Simulation summary

HSE06+D3 predicts that montroydite (HgO) in Pnma (-0.8% biaxial strain in the (010) plane) has a longest Hg bond length in the first coordination shell of 2.031 Å and a strain component in the direction normal to (010) of 0.901 %.

DFT (r2SCAN) predicts that Ni2O6Y in P-31m, #162 has a near-Fermi-level density of states (DOS, window half-width ≈ 0.2 eV) of 0.551 states/eV per atom, a spin polarisation in the vicinity of the Fermi level of -86.24 % and a highest spin magnetic moment among all atomic sites of 0.130 μ_B.

DFT (PBEsol) gives Cd2Mg4Se3Te3 in P3m1, #156 a bulk modulus of 43 GPa.

DFT (PBEsol) gives CoHf2Si4Ta in Pmm2, #25 a near-Fermi-level density of states (DOS, window half-width ≈ 0.2 eV) of 0.519 states/eV per atom.

WC predicts that Ni4Ta in R-3m, #166 has a net spin moment of 0.31 μ_B/atom.

DFT (PBEsol) gives FeGaRh2 in P4/mmm, #123 a magnetocrystalline anisotropy energy per unit volume (positive values favor an easy axis) of 0.168 MJ/m³, an element-resolved orbital moment for the most magnetic element of 0.047 μ_B and a Poisson's ratio (Voigt–Reuss–Hill average) of 0.352.

DFT (r2SCAN) gives CoFe6MnNi6Pt2 in Cm, #8 a near-Fermi-level density of states (DOS, window half-width ≈ 0.4 eV) of 0.788 states/eV per atom, a spin polarisation in the vicinity of the Fermi level of -63.51 % and a highest spin magnetic moment among all atomic sites of 3.701 μ_B.

GFN1-xTB (tight binding) gives Mo3NbSe7Te in P3m1, #156 ((0001) in-plane biaxial strain of +2%, no out-of-plane cell relaxation) an energy difference ΔE with respect to the unstrained lattice of 6.591 meV per atom and an average in-plane stress (tensile positive) of 2.623 GPa.

MACE-MPA-0 (machine-learned potential) predicts that Ca2S3Zn in P-3m1, #164 (remark: without LO-TO splitting) has a highest Γ-point phonon frequency of 327 cm⁻¹.

DFT (r2SCAN) predicts that ordered Mg0.5Zn0.5S in P1, #1 (ordered variant in P1) has a volume of 21.0 Å^3/atom.

When LaCoGe3 (I4mm) is measured, the volume is 18.67 Å³/atom (diffraction). hybrid DFT (HSE06) predicts that LaCoGe3 in I4mm has a volume of 18.3 Å^3/atom.

hybrid DFT (HSE06) gives S2Se8Sn3W2 in P3m1, #156 a near-Fermi-level density of states (DOS, window half-width ≈ 0.4 eV) of 0.154 states/eV per atom.

DFT (PBEsol) predicts that CGeO4 in I-4, #82 has a calculated band gap of 4.42 eV.

hybrid DFT (HSE06) gives AgAlU in P6_3/mmc, #194 a net spin moment of 1.03 μ_B/atom.

In the lab, HfW2 (Fd-3m) shows a volume of 18.23 Å³/atom (diffraction). r2SCAN+rVV10 predicts that C15 HfW2 in Fd-3m, #227 has a volume of 18.1 Å^3/atom.

r2SCAN+SOC predicts that Al5SeS4 in Immm has a near-Fermi-level density of states (DOS, window half-width ≈ 0.2 eV) of 0.396 states/eV per atom.

DFT (r2SCAN) predicts that NbAsO5 in P4/nmm has a modulus of rigidity (Hill average) of 54.57 GPa, a Hill Young's modulus EH of 139.7 GPa, an elastic stiffness constant C11 of 259.4 GPa, an elastic stiffness constant C12 of 66.63 GPa and an elastic stiffness constant C13 of 62.65 GPa.

hybrid DFT (HSE06) predicts that ordered LiAlSe0.5S1.5 in Amm2, #38 (P1 configuration, 50% heteroatomic pairs) has a volume of 20.6 Å^3/atom.

DFT (r2SCAN) gives Cs2HKO8S2 in C2/m, #12 (remark: doubtful) a hole conductivity effective mass (directional harmonic mean) of 6.063 m₀.

DFT (r2SCAN) predicts that LaScAl2O6 in P4/mmm (at 6 GPa) has a hole conductivity effective mass (directional harmonic mean) of 0.850 m₀.

vdW-DF-C09 predicts that Se8TaW3 in P-6m2, #187 has a near-Fermi-level density of states (DOS, window half-width ≈ 0.4 eV) of 0.202 states/eV per atom.

HSE06+D3(BJ) predicts that C6H13ClN2 in Cmc2_1, #36 has a conduction-band effective mass of 1.13 m₀.

DFT (PBEsol) gives full-Heusler Co2GaZr ((001) plane strained biaxially by +1%) a volume of 13.5 Å^3/atom.

hybrid DFT (HSE06) predicts that NiPdAu2In in P3m1 has a calculated band gap of 0.00 eV.